LiLuS2 (space group R-3m), -4.5% biaxial strain in the (0001) plane by hybrid DFT (HSE06) → lattice constant a 3.654 Å, lattice constant c 18.84 Å, density 5.625 g/cm³, mean distance to the nearest neighbour 2.627 Å, shortest distance from Lu to its first shell of neighbours 2.636 Å, longest distance from Lu to its first shell of neighbours 2.636 Å [observed: unstrained LiLuS2 (α-NaFeO2 type, R-3m): a = 3.813, c = 18.41 Å (X-ray diffraction)]
TaSn2S2Se4 (space group P3m1) by r2SCAN+rVV10 → lattice constant a 3.673 Å, lattice constant c 18.46 Å, density 6.145 g/cm³, mean distance to the nearest neighbour 2.615 Å
V7Cr6 (space group R-3m), +3% biaxial strain in the (0001) plane by DFT (r2SCAN) → lattice constant a 4.833 Å, lattice constant c 25.05 Å, density 6.573 g/cm³, mean distance to the nearest neighbour 2.424 Å, shortest distance from V to its first shell of neighbours 2.256 Å, longest distance from V to its first shell of neighbours 3.024 Å
Ba2MnTaO6 (space group I4/mmm) by PBE+U → lattice constant a 5.882 Å, lattice constant c 7.934 Å
tetragonal Zn₄O₃S (space group I4̄2m), uniaxially strained by +0.8% along [110] by hybrid DFT (HSE06) → lattice constant a 4.838 Å, lattice constant c 9.388 Å, density 5.162 g/cm³, mean distance to the nearest neighbour 2.038 Å, shortest distance from O to its first shell of neighbours 1.996 Å, longest distance from O to its first shell of neighbours 2.025 Å
BaIrSiO6 (space group P312) by DFT (r2SCAN) → lattice constant a 4.993 Å, lattice constant c 5.799 Å, density 6.018 g/cm³, mean distance to the nearest neighbour 1.907 Å, shortest distance from Ba to its first shell of neighbours 2.670 Å, longest distance from Ba to its first shell of neighbours 2.670 Å
orthorhombic Sc₃CoAg₂ (space group Cmmm), -1.2% isotropic strain within the (001) plane by DFT (r2SCAN) → lattice constant a 4.578 Å, lattice constant b 13.69 Å, lattice constant c 6.928 Å, density 6.267 g/cm³, mean distance to the nearest neighbour 2.767 Å, shortest distance from Sc to its first shell of neighbours 2.671 Å
cubic Fe₃Ge (space group Fm3̄m), NM calculation by DFT-PBEsol → lattice constant a 5.587 Å, density 9.146 g/cm³, mean distance to the nearest neighbour 2.419 Å [observed: Fe3Ge (Fm-3m): a = 5.77 Å (nanostructure, HAADF-STEM)]
Mo3ReS6Te2 (space group Imm2) by r2SCAN+D3(BJ) → lattice constant a 3.228 Å, lattice constant b 25.90 Å, lattice constant c 5.619 Å, density 6.516 g/cm³, mean distance to the nearest neighbour 2.453 Å, shortest distance from Re to its first shell of neighbours 2.407 Å
Zr3Se2 (space group I4/mmm), at 3 GPa by r2SCAN+D3(BJ) → lattice constant a 3.602 Å, lattice constant c 15.88 Å, density 6.961 g/cm³, mean distance to the nearest neighbour 2.730 Å, shortest distance from Se to its first shell of neighbours 2.713 Å, longest distance from Se to its first shell of neighbours 2.796 Å
tetragonal NOIF₄ (space group I4cm), at p = 1 GPa by HSE06+D3 → lattice constant a 6.286 Å, lattice constant c 11.02 Å, density 3.551 g/cm³, mean distance to the nearest neighbour 1.744 Å, mean distance from the I site to its 4 nearest neighbours 2.018 Å
monoclinic Sn₄Ge₂Se₃Te₃ (space group P2/m), at p = 2 GPa by DFT (r2SCAN) → lattice constant a 7.284 Å, lattice constant b 4.234 Å, lattice constant c 10.44 Å, density 6.392 g/cm³, mean distance to the nearest neighbour 2.939 Å
monoclinic C₈H₂Cl₄O₄ (space group C2/m) by HSE06+D3 → lattice constant a 8.256 Å, lattice constant b 11.46 Å, lattice constant c 5.863 Å, density 1.837 g/cm³, mean distance to the nearest neighbour 1.337 Å, β of the conventional cell 97.81 °
rhombohedral Hf₃ZrS₈ (space group R3̄m), uniaxially strained by +2.4% along [11̄00] by HSE06+D3 → lattice constant a 7.383 Å, lattice constant c 18.32 Å, density 5.161 g/cm³, mean distance to the nearest neighbour 2.535 Å, shortest distance from S to its first shell of neighbours 2.532 Å, longest distance from S to its first shell of neighbours 2.577 Å
tetragonal Pd₂AuTl (space group P4₂/mmc) by DFT (r2SCAN) → lattice constant a 6.753 Å, lattice constant c 6.122 Å, density 14.61 g/cm³, mean distance to the nearest neighbour 2.830 Å, shortest distance from Au to its first shell of neighbours 2.824 Å, longest distance from Au to its first shell of neighbours 3.376 Å
tetragonal Sr₂FePbO₆ (space group I4/m) by DFT-PBEsol (remark: not the ground state) → lattice constant a 5.595 Å, lattice constant c 8.205 Å, density 6.908 g/cm³, mean distance to the nearest neighbour 2.048 Å
tetragonal ZrNbMn₂ (space group I4₁/amd), FM ordering by DFT-PBEsol → lattice constant a 6.171 Å, lattice constant c 12.31 Å, density 8.329 g/cm³, mean distance to the nearest neighbour 2.621 Å
Ta2SnS4Se2 (space group P3m1) by r2SCAN+D3(BJ) → lattice constant a 3.443 Å, lattice constant c 19.19 Å, density 6.461 g/cm³, mean distance to the nearest neighbour 2.554 Å, shortest distance from Se to its first shell of neighbours 2.663 Å, longest distance from Se to its first shell of neighbours 2.668 Å
MgHg2SSe2 (space group P3m1) by DFT (r2SCAN) → lattice constant a 3.946 Å, lattice constant c 9.749 Å, density 7.773 g/cm³, mean distance to the nearest neighbour 2.759 Å
tetragonal Hf₂Ir₂Co₂InAl (space group P4̄m2) by DFT-PBEsol → lattice constant a 4.394 Å, lattice constant c 6.275 Å, density 13.72 g/cm³, mean distance to the nearest neighbour 2.678 Å
MgZnHfO4 (space group Cm) by DFT (r2SCAN) → lattice constant a 11.18 Å, lattice constant b 3.262 Å, lattice constant c 5.115 Å, density 6.164 g/cm³, mean distance to the nearest neighbour 1.953 Å, β of the conventional cell 106.5 °
orthorhombic TiTaCo (space group Fmmm) by DFT (r2SCAN) → lattice constant a 5.038 Å, lattice constant b 8.413 Å, lattice constant c 8.471 Å, density 10.65 g/cm³, mean distance to the nearest neighbour 2.547 Å, shortest distance from Co to its first shell of neighbours 2.519 Å
tetragonal AgCu₂PSe₄ (space group I4̄2m) by DFT (r2SCAN) → lattice constant a 5.787 Å, lattice constant c 10.39 Å, density 5.554 g/cm³, mean distance to the nearest neighbour 2.347 Å
monoclinic Sr₃Zn₄Si₂ (space group C2/m) by DFT (r2SCAN) → lattice constant a 11.71 Å, lattice constant b 4.314 Å, lattice constant c 8.779 Å, density 4.427 g/cm³, mean distance to the nearest neighbour 2.750 Å, β of the conventional cell 100.9 °
SnSeO (space group P31), -1% biaxial strain in the (0001) plane by DFT (r2SCAN) → lattice constant a 6.108 Å, lattice constant c 6.966 Å, density 4.729 g/cm³, mean distance to the nearest neighbour 2.146 Å, shortest distance from Sn to its first shell of neighbours 1.961 Å, longest distance from Sn to its first shell of neighbours 1.979 Å
tetragonal ScPd₅Sb (space group P4/mmm) by DFT (r2SCAN) → lattice constant a 4.054 Å, lattice constant c 7.298 Å, density 9.673 g/cm³, mean distance to the nearest neighbour 2.697 Å
B-type Y₂O₃, +3% isotropic strain within the (010) plane by DFT (r2SCAN) → lattice constant a 14.37 Å, lattice constant b 3.416 Å, lattice constant c 8.873 Å, density 5.248 g/cm³, mean distance to the nearest neighbour 2.256 Å, shortest distance from Y to its first shell of neighbours 2.220 Å [observed: Y2O3 (C2/m): a = 13.892, b = 3.494, c = 8.614 Å (synchrotron powder XRD, on the paper's own axes); unstrained Y2O3 (monoclinic, C2/m): density 5.41 g/cm³ (theoretical (X-ray) density)]
rhombohedral In₃GaAl₃P₇ (space group R3m), +2% isotropic strain within the (0001) plane by hybrid DFT (HSE06) → lattice constant a 4.074 Å, lattice constant c 67.97 Å, density 3.631 g/cm³, mean distance to the nearest neighbour 2.422 Å, shortest distance from P to its first shell of neighbours 2.357 Å, longest distance from P to its first shell of neighbours 2.560 Å
tetragonal Fe₂CoGe (space group P4/mmm) by DFT-PBEsol → lattice constant a 3.477 Å, lattice constant c 3.743 Å, density 8.928 g/cm³, mean distance to the nearest neighbour 2.458 Å
monoclinic RbHSe (space group P2₁/m) by DFT-PBEsol (remark: doubtful) → lattice constant a 4.598 Å, lattice constant b 5.332 Å
orthorhombic MnCo₃Pd (space group Imm2) by DFT-PBEsol (remark: doubtful) → lattice constant a 2.527 Å, lattice constant b 3.465 Å, lattice constant c 12.82 Å, density 10.00 g/cm³, mean distance to the nearest neighbour 2.409 Å
orthorhombic SiSe (space group Cmc2₁) by r2SCAN+rVV10 → lattice constant a 3.506 Å, lattice constant c 3.965 Å, density 3.644 g/cm³, mean distance to the nearest neighbour 2.302 Å, shortest distance from Si to another atom 2.302 Å